Calculated properties

According to PET-MAD-S 1.6 (machine-learned potential), ScNbH2 (Pmmm) (+2.4% biaxial strain in the (100) plane) has a lowest Γ-point phonon frequency excluding acoustic modes (imaginary reported as negative) of 201.2 cm⁻¹.

At the PBE level, HfTaMoC3 (C2/c) (-2% uniaxial strain along [010]) shows a length of lattice vector a of 5.533 Å, a lattice parameter b of 9.332 Å, a unit-cell parameter c of 5.521 Å, a density ρ of 12.13 g/cm³, a mean distance to the closest neighbouring atom of 2.209 Å and a shortest C–neighbor distance in the first coordination shell of 2.190 Å.

According to optB88-vdW, CdPbCl4 (No. 123) has an average volume per atom of 26 A^3/atom.

In experiments on unstrained PbTe (Fm-3m), the volume is 33.60 Å³/atom (diffraction). At the rev-vdW-DF2 level, rocksalt PbTe (No. 225) (-1% biaxial strain in the (110) plane) shows an average volume per atom of 36 A^3/atom.

According to PET-OMAD-S (machine-learned potential), Al4Ga3P5As2 (R3m) has a C44 of 36.85 GPa, a Poisson's ratio (Voigt–Reuss–Hill average) of 0.270, a calculated Vickers hardness (empirical relation) of 6.327 GPa, a polycrystalline P-wave velocity of 6.151 km/s, a S-wave velocity of the polycrystalline material of 3.455 km/s and a Debye temperature from elastic wave velocities of 414.8 K.

At the PBE level, zincblende CoN (-3.6% uniaxial strain along [111], other dimensions held) shows an electronic DOS in a window of about ±0.2 eV centered on the Fermi energy of 0.712 states/eV per atom, an avg. Fermi velocity vF of 4.973 10⁵ m/s, a strain-induced change in total energy of 13.49 meV/atom and a uniaxial normal stress (compression negative) of -12.95 GPa.

At the PET-OMat-S (machine-learned potential) level, MoW2TaP4 (No. 38) (remark: without LO-TO splitting) shows an ω_max(Γ) of 430 cm⁻¹.

According to PBEsol, hexagonal close-packed Cs has an electronic DOS in a window of about ±0.2 eV centered on the Fermi energy of 1.269 states/eV per atom and an avg. Fermi velocity vF of 5.108 10⁵ m/s.

According to SevenNet-l3i5+D3(BJ) (machine-learned potential), NaLi7O4 (Cm) (remark: without LO-TO splitting) has an ω_max(Γ) of 646 cm⁻¹.

At the PET-MAD-S 1.6 (machine-learned potential) level, W3Ge2Si4 (No. 42) shows an average volume per atom of 14 A^3/atom.

According to PBE, WSnCo2O7 (No. 8) (remark: doubtful: the gap is so narrow that the bands may be inverted) has an average electron effective mass of 1.55 m_e.

At the rev-vdW-DF2 level, NiP2GeSe6 (No. 5) shows an average nearest-neighbor distance at the 6-coordinate Ge site of 2.834 Å.

According to HSE06, ordered Hf0.25Zr0.75O2 (No. 47) has a computed Eg^dir of 4.980 eV.

At the PBEsol level, BiGaNi2 (No. 26) (-2.4% uniaxial strain along [001]) shows an average volume per atom of 16 A^3/atom.

When GaAs (F-43m) at ambient pressure is measured, the highest zone-centre phonon is 268.2 cm⁻¹ (far-infrared ellipsometry). At the GFN1-xTB (tight binding) level, SC16 GaAs (No. 205) (at 4 GPa) (remark: without LO-TO splitting) shows an ω_max(Γ) of 244 cm⁻¹.

At the r2SCAN level, Al2Cu2Pt (No. 160) shows an electronic DOS in a window of about ±0.2 eV centered on the Fermi energy of 0.374 states/eV per atom.

Experimentally, unstrained SiO2 (amorphous, fused silica) has a band gap of 9.0 eV (298 K). According to PBEsol, high quartz (SiO2) (+3% biaxial strain in the (10-10) plane) has a computed band-gap energy of 5.2 eV.

At the PBEsol level, SnTiBa2O6 (No. 25) (-0.5% biaxial strain in the (010) plane) shows a computed band-gap energy of 2.2 eV.

Experiment gives Al (Fm-3m) a C44 of 28.2 GPa (fcc, 298 K), a Poisson's ratio of 0.345 (293 K, isotropic aggregate), a longitudinal speed of sound of 6.42 km/s (298 K), a transverse speed of sound of 3.04 km/s (approximate) and a Debye temperature of 395 K (from electrical resistivity). According to LDA, Al (Fm-3m) has a C44 of 38.00 GPa, a Poisson's ratio (Voigt–Reuss–Hill average) of 0.310, a polycrystalline P-wave velocity of 6.788 km/s, a S-wave velocity of the polycrystalline material of 3.562 km/s and a Debye temperature from elastic wave velocities of 474.3 K.

Experimentally, MgGeO3 (Pbca) has an optical gap of 5.68 eV (polycrystal, 295 K, diffuse reflectance). At the LAK level, MgGeO3 (I4/mcm) shows a computed band-gap energy of 3.1 eV.

In experiments on FeNi3 (Pm-3m), the saturation moment per atom is 1.183 μB (magnetic induction). According to PBE, L12 FeNi3 has a net spin moment of 1.2 μB per atom.

At the PBEsol level, a 2D sheet of ordered SnS1.25Se0.75 shows a length of lattice vector a of 3.703 Å, a lattice parameter b of 12.79 Å, a mean distance to the closest neighbouring atom of 2.600 Å, a height difference Δz between the highest and lowest atoms of 3.379 Å, a shortest Sn–neighbor distance in the first coordination shell of 2.561 Å and a distance from Sn to its farthest first-shell neighbor of 2.699 Å.

At the HSE06 level, a sheet of NiO2 (+3% biaxial strain in its plane) (remark: doubtful: the step to a band edge, which was taken from another method's bands, may not hold here) shows a computed band-gap energy of 2.7 eV.

At the r2SCANh level, Y4Sb2S3 (No. 215) shows a computed Eg^dir of 0.589 eV.

At the PBE level, Na5In3O4 (No. 139) shows a heat of formation of -0.9 eV/atom.

According to LDA, RuCo2Si6 (P-3m1) (+1% biaxial strain in the (11-20) plane) has an electronic DOS in a window of about ±0.2 eV centered on the Fermi energy of 0.345 states/eV per atom and an average in-plane normal stress (+ tensile, − compressive) of 2.832 GPa.

At the SCAN level, ZrPt7Si8 (Pm) (remark: doubtful: it includes the strain energy of another functional's geometry) shows a heat of formation of -0.8 eV/atom.

Experiment gives TaCuN2 (R-3m) a volume of 12.38 Å³/atom (293 K, diffraction). At the PET-OMAD-S (machine-learned potential) level, delafossite TaCuN2 (No. 166) shows an average volume per atom of 12 A^3/atom.

According to PBE, PtCo2Fe3 (No. 123) has a net spin moment of 2.0 μB per atom.

At the PET-OMat-S (machine-learned potential) level, B2 AlNi (No. 221) shows a ΔE relative to Amm2 of -183.6 meV/atom.

At the LDA level, InSc2AlSe6 (R3) shows a directionally averaged hole effective mass (harmonic mean) of 0.884 m_e.

According to WC, Pd2PtCoSi4 (No. 6) (+1.5% uniaxial strain along [001], other dimensions held) has an electronic DOS in a window of about ±0.2 eV centered on the Fermi energy of 0.276 states/eV per atom.